HfTiAl2 (Cmmm); HSE06; density of electronic states g(E) within roughly 0.4 eV on either side of the Fermi level 0.568 states/eV per atom
monoclinic CsI$_{2}$ (C2/m, no. 12), +6.75% shear strain between [010] and [100]; WC; calculated band gap 1.67 eV
pyrochlore lutetium dititanate (Fd-3m, no. 227), +1% biaxial strain in the (001) plane, other dimensions held; OFR2; calculated min. direct gap 2.723 eV
tetragonal Ba$_{2}$AuSb (P4/mmm, no. 123); PBEsol (remark: without LO-TO splitting); highest optical phonon frequency at Γ 116 cm⁻¹
tetragonal ordered MgSe$_{0.25}$Te$_{0.75}$ (I-42m, no. 121), +0.8% biaxial strain in the (001) plane; r²SCAN; a 6.389 Å; lattice parameter c 12.51 Å; ρ 3.636 g/cm³; nearest-neighbor distance averaged over all atoms 2.678 Å; shortest Mg–neighbor distance in the first coordination shell 2.607 Å; d$_{max}$ from Mg to its first coordination shell 2.810 Å
Ti2PtPd (P4/mmm); r²SCAN; phonon-limited basal-plane resistivity at room temperature 25.37 μΩ·cm; phonon-induced electrical resistivity in the c direction at room temperature 17.49 μΩ·cm; e-ph coupling constant 0.605; electron mean free path (EMFP) at room temperature 3.504 nm
orthorhombic BaSnSeTe (Pmm2, no. 25); LDA; calculated min. direct gap 0.817 eV
trigonal BaMnWO$_{6}$ (P312, no. 149), +2% uniaxial strain along [11-20], other dimensions held; PBEsol; calculated band gap 1.52 eV
cubic NbFe$_{4}$Pd (F-43m, no. 216); HISS; cell volume per atom 13.9 Å³/atom
wurtzite BeO (P63mc), +6.75% shear strain between [1-100] and [11-20]; r²SCAN+D3(BJ)-ATM; frequency of the lowest Γ-point optical mode (negative values denote imaginary frequencies) 331.1 cm⁻¹; relative permittivity ε$_{r}$ (electronic contribution, averaged over directions) 2.953; static refractive index n(0) averaged over directions 1.718 [measured: unstrained BeO (P63mc): electronic permittivity = 2.9 (from n squared); unstrained BeO (hexagonal, P63mc): refractive index = 1.72 (at 589 nm)]
tetragonal ordered Ta$_{0.75}$Nb$_{0.25}$W$_{0.5}$Mo$_{0.5}$ (I4mm, no. 107); HSE06; calculated band gap 0.00 eV
orthorhombic CaLa$_{2}$CuAl$_{3}$Ge$_{2}$ (Amm2, no. 38); PET-OMat-S (machine-learned potential); cell volume per atom 22.0 Å³/atom
tetragonal strontium hafnium oxide (I4/mcm, no. 140), -0.75% biaxial strain in the (110) plane; HSE06; calculated min. direct gap 5.730 eV [measured: SrHfO3 (Pnma): band gap = 6.1 eV (film, spectroscopic ellipsometry)]
BaCd2AgSi (I4mm); PBEsol; cell volume per atom 23.8 Å³/atom
CdInAsS (R3m); HSE06 (remark: without LO-TO splitting); highest optical phonon frequency at Γ 275 cm⁻¹
Pb5S3Te2 (I-4m2); r²SCAN (remark: without LO-TO splitting); highest optical phonon frequency at Γ 163 cm⁻¹